{"formula": "tetragonal manganese thiogallate", "sg": "I-4", "observed": "MnGa2S4 (C2/c): volume = 20.77 Å³/atom (diffraction)", "xc": "SevenNet-0 (machine-learned potential)", "average volume per atom [Å^3/atom]": 22.5}
{"formula": "MgPb3SeTe3", "sg": "R3m", "xc": "vdW-DF-C09", "average volume per atom [Å^3/atom]": 39.0}
{"formula": "Ca2Pt3Zn", "sg": "R-3m", "xc": "GGA-PBEsol", "average volume per atom [Å^3/atom]": 18.0}
{"formula": "hexagonal Co2 Ir3 Ti3", "sg": "P-62m", "xc": "r2SCAN meta-GGA", "average volume per atom [Å^3/atom]": 13.7}